Calculated properties

Hf4Pb4C5Ge3 (P3m1); PET-OMat-S (machine-learned potential) (remark: doubtful: it includes the strain energy of another functional's geometry); formation energy from the elements: 0.62 eV per atom
CdGaAlSe<sub>4</sub> (I-4, No. 82); DFT (PBEsol); formation energy from the elements: -0.68 eV per atom
yuanjiangite (AuSn); revPBE (remark: doubtful: it includes the strain energy of another functional's geometry); formation energy from the elements: -0.14 eV per atom [observed: formation enthalpy = -30.51 kJ/mol (273 K, liquid-metal solution calorimetry)]
Li4Ni3TeO8 (R-3m); PBE+U; formation energy from the elements: -1.75 eV per atom
AuCu5I6 (P3m1); DFT-LDA; formation energy from the elements: -0.27 eV per atom
SrHfO3 (P4mm); SevenNet-l3i5+D3(BJ) (machine-learned potential) (remark: doubtful); formation energy from the elements: -3.46 eV per atom [observed: SrHfO3 (Pnma): formation enthalpy = -1784 kJ/mol (298 K, Kubaschewski's thermochemical tables)]
Th<sub>2</sub>Cu (I4/mcm, No. 140); SevenNet-0 (machine-learned potential); formation energy from the elements: -0.10 eV per atom
HfCrN<sub>2</sub> (P4/mmm, No. 123); DFT-LDA (remark: doubtful: it includes the strain energy of another functional's geometry); formation energy from the elements: -1.36 eV per atom
zinc-blende GaP (F-43m); PBE+D3 (remark: doubtful: it includes the strain energy of another functional's geometry); formation energy from the elements: -0.45 eV per atom [observed: formation enthalpy = -24 kcal/mol, or -0.52 eV/atom (298 K)]
Fe3Co2Pt (P4/mmm); PET-OMat-S (machine-learned potential); formation energy from the elements: -0.09 eV per atom
ordered CsAuBr2.5I0.5 (Fmm2, no. 42); DFT (PBE); formation energy from the elements: -0.97 eV per atom
ordered Ga<sub>0.5</sub>Al<sub>0.5</sub>P<sub>0.5</sub>Sb<sub>0.5</sub> (Pmm2, No. 25); DFT (PBE); formation energy from the elements: -0.28 eV per atom
Sr<sub>2</sub>WReO<sub>6</sub> (Fm-3m, No. 225); vdW-DF-C09 (remark: doubtful: it includes the strain energy of another functional's geometry); formation energy from the elements: -2.53 eV per atom
Na<sub>2</sub>BiPO<sub>6</sub> (R-3, No. 148); DFT (PBEsol); formation energy from the elements: -1.46 eV per atom
HSbTe<sub>3</sub> (R-3, No. 148); vdW-DF-cx; formation energy from the elements: 0.19 eV per atom
NbW<sub>3</sub> (Ama2, No. 40); r2SCAN meta-GGA; formation energy from the elements: 0.08 eV per atom